Calculations on SrZn2AlGe (space group I4mm) with GGA-PBEsol yield a ρλ perpendicular to the c-axis of 17.27 10⁻¹⁶ Ω m², a (ρλ)_c of 34.01 10⁻¹⁶ Ω m², an isotropic Poisson ratio (VRH) of 0.212, a polycrystalline P-wave velocity of 4.756 km s⁻¹, a polycrystalline shear wave velocity of 2.876 km s⁻¹ and a Debye temperature from elastic constants of 349.6 K.
Calculations on CrB-type CaSi (space group No. 63) (-2% uniaxial strain along [100]) with HSE06 yield a lowest zone-center optical phonon frequency (negative if imaginary) of 150.7 cm-1.
Calculations on TlInSeCl6 (space group No. 82) (-2.4% uniaxial strain along [001], other dimensions held) with GGA-PBEsol yield a strain energy of 1.408 meV/atom and a longitudinal stress in uniaxial tension (+) or compression (−) of -0.761 GPa.
When unstrained CuInTe2 (chalcopyrite, I-42d) is measured, the band gap is 0.95 eV (298 K). Calculations on CuInTe2 (space group No. 122) (-3% uniaxial strain along [100], other dimensions held) with WC yield a calculated electronic band gap of 0.00 eV.
With RPA@r²SCAN, we obtain for Ta2MoNi (space group No. 123) an E_f of -0.13 eV atom⁻¹.
Calculations on Ba2LuO3F (space group P4/nmm) with DSH (remark: doubtful: the k-points may have missed a band edge, or a crossing of bands) yield a calculated electronic band gap of 6.62 eV.
When unstrained Pb2ScNbO6 (alloy, Pm-3m) is measured, the band gap is 3.2 eV (optical absorption edge). With r²SCAN+rVV10+SOC, we obtain for Pb2ScNbO6 (space group No. 225) (on the lattice of Pb2AlNbO6) a calculated lowest direct band-gap energy E_dir of 2.641 eV.
With r²SCAN, we obtain for HfZrCSe (space group No. 187) an intrinsic resistivity at 300 K of 17.9 μΩ·cm.
Calculations on Mg3N2 (space group No. 194) (-2.25% biaxial strain in the (0001) plane, other dimensions held) with SevenNet-0 (machine-learned potential) (remark: without LO-TO splitting) yield a maximum zone-center phonon frequency (no LO-TO splitting) of 682 cm-1.
With GGA-PBEsol, we obtain for Sr2ScNbO6 (space group Fm-3m) a shear modulus (VRH average) of 97.09 GPa, a Hill-averaged Young's modulus of 243.2 GPa, a stiffness matrix element C11 of 328.5 GPa, a stiffness matrix element C12 of 81.53 GPa and a stiffness matrix element C44 of 82.62 GPa.
With HSE06, we obtain for Pt2CoAl (space group No. 123) an E_f of -0.86 eV atom⁻¹.
With r²SCAN+rVV10+SOC, we obtain for Sr2RhZn (space group No. 160) a mean density of states in a window of roughly ±0.2 eV centred on EF of 0.706 states/eV per atom.